Simulation summary

formula & space group & case & theory & result & experimental value \\
\hline
monoclinic lanthanum orthotantalate & - & under uniaxial strain of -0.75% in the [100] direction & DFT (PBEsol) & lattice constant a 7.570 Å; b 5.540 Å; lattice parameter c 7.793 Å; density 7.944 g/cm3; average nearest-neighbor distance 2.027 Å; shortest O–neighbor distance in the first coordination shell 1.922 Å & LaTaO4 (monoclinic P21/c): a = 7.63, b = 5.579, c = 7.822 Å (ceramic, 303 K, powder diffraction, on the paper's own axes) \\
TaMoSe4 & Cm & +1% biaxial strain in the (100) plane & PBE+D3(BJ) & lattice constant a 12.51 Å; b 3.392 Å; lattice parameter c 5.888 Å; density 7.981 g/cm3; average nearest-neighbor distance 2.558 Å; shortest Se–neighbor distance in the first coordination shell 2.551 Å & - \\